{"formula": "ordered Zr0.5Ti0.5O2", "sg": "I-4m2, #119", "xc": "PBE", "theoretical lowest direct band-gap energy E_dir [eV]": 2.522, "measured": "Zr0.5Ti0.5O2 (alloy, Pbcn): band gap 3.65 eV (diffuse reflectance at room temperature)"}
{"formula": "N1 Zr2", "sg": "P4_2/mnm, #136", "case": "substitutional O on the N site (ON), 25% O", "xc": "r2SCAN", "cell parameter a [Å]": 5.412, "c [Å]": 3.299, "average distance from the dopant site to its 6 nearest neighbors [Å]": 2.293, "relative change in volume per atom [%]": -0.268}
{"formula": "Ag1 Ge1 Y1", "sg": "P31m, #157", "case": "substitutional Ga on the Ge site (GaGe) (next to 3 Ag and 6 Y), 1 in 9", "xc": "PBEsol", "D(E) averaged from about 0.4 eV below to about 0.4 eV above EF [states/eV per atom]": 0.247}
{"formula": "Ga4Al3BN4As4", "sg": "P3m1", "case": "Se substituting for As (next to 3 Al and 1 Ga), 1 in 8", "xc": "LDA", "D(E) averaged from about 0.4 eV below to about 0.4 eV above EF [states/eV per atom]": 0.102}
{"formula": "Cu2 Zn1", "sg": "C2/m, #12", "case": "(100) facet, 15.7 Å film", "xc": "PBE", "workfunction [eV]": 4.23}
{"formula": "C1 Ge3", "sg": "P3m1, #156", "case": "(11-20) facet, 3.6 Å film", "xc": "PBEsol", "CBM depth below vacuum [eV]": 4.24}
{"formula": "ordered In0.5Al1.5O3", "sg": "Cm, #8", "xc": "MACE-MPA-0+D3(BJ) (machine-learned potential)", "volume [Å³ per atom]": 10.7}
{"formula": "C2 Ta1 V1", "sg": "P-6, #174", "xc": "revPBE", "volume [Å³ per atom]": 11.2}
{"formula": "titanium monoselenide (TiSe)", "sg": "Pnma, #62", "case": "(001) facet, 12.3 Å film", "xc": "PBEsol", "E_surf [J/m2]": 1.28}
{"formula": "orthorhombic platinum silicide", "case": "(001) facet, 8.9 Å film", "xc": "PBEsol", "E_surf [J/m2]": 1.74}
{"formula": "AlCu", "sg": "R-3m", "case": "neutral Cu vacancy, 32-atom cell, Al-rich", "xc": "PBEsol", "E_f [eV]": 0.79}
{"formula": "Hf1 Pt1 S1 Se3", "sg": "Cm, #8", "case": "2D form, 1 layer", "xc": "PBEsol", "conduction-band effective mass [m0]": 0.40}